Q: What does DFT-r2SCAN give for Ni2AuZn (space group P4/mmm)?
A: The net magnetic moment is 0.18 μB per atom.

Task: estimate the vdW-DF result for the IrNi (10-10) surface (space group R-3m) (film thickness 3.8 Å).
Answer: net magnetic moment 0.50 μB per atom

Task: estimate the DFT-PBEsol result for V2SnO6 (space group P-31m).
Answer: net magnetic moment 0.20 μB per atom

Task: estimate the DFT-r2SCAN result for a (11-20) film of LaFe2Si (≈8-Å-thick layer with the outermost Fe substituted by Ni, indices in the ordered crystal's lattice basis).
Answer: net magnetic moment 0.63 μB per atom

Q: What does DFT-PBEsol give for Nb3VO8 (space group C2/m)?
A: The net magnetic moment is 0.16 μB per atom.

Q: What does DFT (LDA) give for the BaYb2NiO5 (100) surface (space group Immm) (film thickness 3.7 Å)?
A: The net magnetic moment is 0.30 μB per atom.

In the lab, SrRuO3 (orthorhombic distorted perovskite (GdFeO3 type), Pnma) shows a saturation moment per atom of 0.28 μB (high-field magnetization).
Q: What does r²SCAN-L give for cubic SrRuO3 (space group Pm-3m)?
A: The net magnetic moment is 0.41 μB per atom.

Q: What does DFT-HSE06 give for the TaCo4Ga3 (100) surface (space group I4/mmm) (film thickness 10.2 Å)?
A: The net magnetic moment is 0.54 μB per atom.

Q: What does HSE03 give for the RuCo2CuAl4 (100) surface (space group I4/mmm) (film thickness 3.9 Å)?
A: The net magnetic moment is 0.39 μB per atom.

Task: estimate the r²SCAN+rVV10 result for Y2Ni2Se (space group R-3m).
Answer: net magnetic moment 0.11 μB per atom

Q: What does DFT-r2SCAN give for YIr2O6 (space group P-31m) (remark: not the ground state)?
A: The net magnetic moment is 0.33 μB per atom.

Task: estimate the HSEsol result for a (001) film of ZrMnGe (≈14-Å-thick layer with the outermost Zr substituted by Hf, indices in the ordered crystal's lattice basis).
Answer: net magnetic moment 0.91 μB per atom

Q: What does PBEsol+SOC give for the MnFe2Ni (110) surface (space group P4mm) (film thickness 3.4 Å)?
A: The net magnetic moment is 2.48 μB per atom.

Q: What does DFT-r2SCAN give for the YRuO3 (100) surface (space group Pnma) (film thickness 8.7 Å)?
A: The net magnetic moment is 0.20 μB per atom.

Task: estimate the DFT-PBEsol result for TaFe (space group Pm-3m).
Answer: net magnetic moment 0.44 μB per atom

Q: What does DFT-PBEsol give for the (10-10) surface of MnHfSb2 (space group P-3m1) (6.9 Å film)?
A: The net magnetic moment is 0.89 μB per atom.